Computed values

| Crystal | Space group | Theory | Mean atomic volume [A^3/atom] | experiment |
|---|---|---|---|---|
| tetragonal OSZr | - | r2SCAN | 14 | OSZr (P213): volume = 15.40 Å³/atom (diffraction) |
| HgMnSn | P4/nmm | r2SCAN | 22 | - |
| Al4Ba3O9 | C2 | r2SCAN | 16 | - |
| FLuS | Pnma | PBE | 19 | FLuS (R-3m): volume = 18.72 Å³/atom (diffraction) |
| CsF6Sb | F-43m | PBE0 | 26 | CsF6Sb (R-3): volume = 18.62 Å³/atom (diffraction) |
| Rb5AgSe3 | P63/mmc | r2SCAN | 44 | - |
| C3Sb | P-3m1 | r2SCAN+rVV10 | 17 | - |
| GdHg7 | Fm-3m | r2SCAN | 25 | - |